DFT results

Q: What does optB88-vdW give for nickel phosphorus trisulfide (C2/m)?
A: The E$_{f}$ is -0.29 eV/atom.

Task: estimate the RPBE result for europium(II,III) sulfide (I$\bar{4}$3d).
Answer: E$_{f}$ -1.82 eV/atom

Task: estimate the DFT (r2SCAN) result for Sc$_{2}$Co (I4/mcm).
Answer: E$_{f}$ -0.13 eV/atom
Experiment gives it a formation enthalpy of -80.09 kJ/mol (powder, direct synthesis calorimetry).

Task: estimate the DFT (PBE) result for monoclinic sodium nickel oxide.
Answer: E$_{f}$ -1.12 eV/atom